- Cu3 Pd3 Sb2 in No. 119, on the lattice of Pt3Pd3Sb2: DFT-PBEsol DOS near E_F (about ±0.2 eV) 0.567 states/eV per atom
- Ag1 Mn1 P1 in No. 189: RPBE (remark: not the ground state) DOS near E_F (about ±0.2 eV) 0.724 states/eV per atom, spin polarisation in the vicinity of the Fermi level -29.47 %, largest on-site spin moment 3.997 Bohr magnetons
- AuCu3-type YSn3 in Pm-3m: DFT-PBEsol (remark: doubtful) DOS near E_F (about ±0.2 eV) 0.511 states/eV per atom, Fermi velocity averaged over the Fermi surface 6.857 10⁵ m/s
- Au1 Ir1 Mn6 in No. 187: PW91 (remark: doubtful) DOS near E_F (about ±0.2 eV) 0.596 states/eV per atom
- C2 Nb1 Si2 Ti3 in No. 25: DFT-PBEsol DOS near E_F (about ±0.2 eV) 0.656 states/eV per atom
- Ga1 Mn1 in No. 123, on the lattice of TiGa: DFT-PBEsol DOS near E_F (about ±0.2 eV) 0.573 states/eV per atom, Fermi velocity averaged over the Fermi surface 4.586 10⁵ m/s, spin polarisation in the vicinity of the Fermi level -33.61 %, largest on-site spin moment 2.752 Bohr magnetons
- Ge4 Ir3 Pt1 in No. 6: rSCAN DOS near E_F (about ±0.2 eV) 0.315 states/eV per atom
- Nb1 O4 V1 in No. 65: DFT-PBEsol DOS near E_F (about ±0.2 eV) 0.564 states/eV per atom, spin polarisation in the vicinity of the Fermi level 82.64 %, largest on-site spin moment 1.483 Bohr magnetons
- Cu2Al3 in P-3m1, on the lattice of Pd2Al3: DFT-PBEsol DOS near E_F (about ±0.2 eV) 0.325 states/eV per atom
- KLaNb2O6 in P4/mmm: DFT-PBE DOS near E_F (about ±0.2 eV) 0.297 states/eV per atom, Voigt–Reuss–Hill shear modulus 83.93 GPa, Young's modulus (Voigt–Reuss–Hill average) 217.5 GPa, elastic constant C11 333.6 GPa, elastic constant C12 86.04 GPa, elastic constant C13 96.38 GPa
- Cu2 Mg1 O4 Zn1 in No. 6: DFT-PBEsol DOS near E_F (about ±0.2 eV) 0.769 states/eV per atom, spin polarisation in the vicinity of the Fermi level -18.59 %, largest on-site spin moment 0.181 Bohr magnetons
- Co2 In1 Ni1 in No. 139: DFT-PBE DOS near E_F (about ±0.2 eV) 1.346 states/eV per atom, Fermi velocity averaged over the Fermi surface 2.223 10⁵ m/s, spin polarisation in the vicinity of the Fermi level -73.99 %, largest on-site spin moment 1.532 Bohr magnetons
- Al1 Ge1 Nd1 in No. 109: LAK DOS near E_F (about ±0.2 eV) 0.951 states/eV per atom, spin polarisation in the vicinity of the Fermi level 73.08 %, largest on-site spin moment 2.990 Bohr magnetons; vs measured: ordered moment 3 μB (noncentrosymmetric tetragonal I4_1md, single crystal, for Nd, 1.5 K, neutron diffraction refinement)
- Hf3 N2 Zr1 in No. 38, +2.4% uniaxial strain along [001]: DFT (LDA) DOS near E_F (about ±0.2 eV) 0.449 states/eV per atom
- tantalum nitride (TaN) in No. 194: LAK DOS near E_F (about ±0.2 eV) 0.236 states/eV per atom
- Fe1 Ni1 Pd1 Pt1 in No. 47: LDA (VWN) DOS near E_F (about ±0.2 eV) 0.960 states/eV per atom, Fermi velocity averaged over the Fermi surface 3.033 10⁵ m/s, spin polarisation in the vicinity of the Fermi level -54.07 %, largest on-site spin moment 3.079 Bohr magnetons
- NbMoSe4 in P-6m2, -2.4% biaxial strain in the (0001) plane: DFT (LDA) DOS near E_F (about ±0.2 eV) 0.499 states/eV per atom
- Co2 Sn1 Zr1 in No. 225, on the lattice of TiCo2Sn: DFT (LDA) (remark: doubtful: the smearing may have much effect on the result) DOS near E_F (about ±0.2 eV) 1.045 states/eV per atom, Fermi velocity averaged over the Fermi surface 2.140 10⁵ m/s, spin polarisation in the vicinity of the Fermi level -22.33 %, largest on-site spin moment 0.486 Bohr magnetons
- In3AlP4 in Pmmm: DFT-PBE DOS near E_F (about ±0.2 eV) 0.317 states/eV per atom
- ZrTi3MoN5 in R3m, -0.8% biaxial strain in the (0001) plane: DFT-PBEsol DOS near E_F (about ±0.2 eV) 0.370 states/eV per atom, strain energy 2.019 meV/atom, ⟨σ_∥⟩ (tension positive) -4.049 GPa
- N1 V1 Zr3 in No. 63, on the lattice of Zr3AlN: DFT-PBE DOS near E_F (about ±0.2 eV) 0.807 states/eV per atom, spin polarisation in the vicinity of the Fermi level 2.91 %, largest on-site spin moment 1.781 Bohr magnetons
- HfCoSi4 in Amm2, on the lattice of HfTiSi4: DFT-PBE DOS near E_F (about ±0.2 eV) 0.554 states/eV per atom
- monoclinic titanium monoxide: DFT-r2SCAN (remark: doubtful) DOS near E_F (about ±0.2 eV) 0.249 states/eV per atom
- Co5 Ir2 Ni1 in No. 12, -0.8% uniaxial strain along [100]: DFT-PBEsol DOS near E_F (about ±0.2 eV) 1.267 states/eV per atom, spin polarisation in the vicinity of the Fermi level -28.30 %, largest on-site spin moment 1.752 Bohr magnetons, strain energy 0.886 meV/atom, uniaxial stress (tension positive) -3.069 GPa